Simulation summary

Within HSE, hexagonal diamond Si (+1.5% shear deformation between [11̄00] and [0001]) (remark: without LO-TO splitting) is found to have a highest zone-center phonon frequency of 523 cm-1. Experimentally, unstrained Si (4-layer polytype, P63/mmc) has a highest zone-centre phonon of 516 cm⁻¹ (powder, Raman at room temperature).
Within SevenNet-0 (machine-learned potential), Sc2SiAl in Pmma (remark: doubtful: it relaxed to a cell whose proportions differ from the given one's by over 8%; without LO-TO splitting) is found to have a highest zone-center phonon frequency of 266 cm-1.
Within r²SCAN, W2TiSiC4 in P3m1 (+2% biaxial strain in the (0001) plane) (remark: without LO-TO splitting) is found to have a highest zone-center phonon frequency of 687 cm-1.
In₄GaAs₄Sb in R3m, rhombohedral was studied in GGA-PBEsol (remark: without LO-TO splitting), where its highest zone-center phonon frequency equals 245 cm-1.
Hg₂PbSSe₂ in P3m1, trigonal was studied in r²SCAN (remark: without LO-TO splitting), where its highest zone-center phonon frequency equals 261 cm-1.
Rb₂CdF₂I₂ in I4/mmm, tetragonal (under biaxial strain of -1% in the (001) plane) was studied in SOGGA (remark: without LO-TO splitting), where its highest zone-center phonon frequency equals 239 cm-1.
Within HSE, ScZrRuCo in P4mm, tetragonal (under biaxial strain of -2.4% in the (100) plane) (remark: without LO-TO splitting) is found to have a highest zone-center phonon frequency of 341 cm-1.
Within r²SCAN, Cd₂HgBe₂Se₅ in R3m, rhombohedral (remark: without LO-TO splitting) is found to have a highest zone-center phonon frequency of 543 cm-1.
InGa₃P₂Sb₂ in Amm2, orthorhombic was studied in GGA-PBEsol (remark: without LO-TO splitting), where its highest zone-center phonon frequency equals 320 cm-1.
Within HSE, WPtCd in P4/nmm, tetragonal (under biaxial strain of -3% in the (001) plane) (remark: without LO-TO splitting) is found to have a highest zone-center phonon frequency of 230 cm-1.
CsK₂I₃ in P3̄m1, trigonal was studied in vdW-DF2 (remark: without LO-TO splitting), where its highest zone-center phonon frequency equals 123 cm-1.
InGa₅ScN₇ in R3m, rhombohedral was studied in GGA-PBEsol (remark: without LO-TO splitting), where its highest zone-center phonon frequency equals 711 cm-1.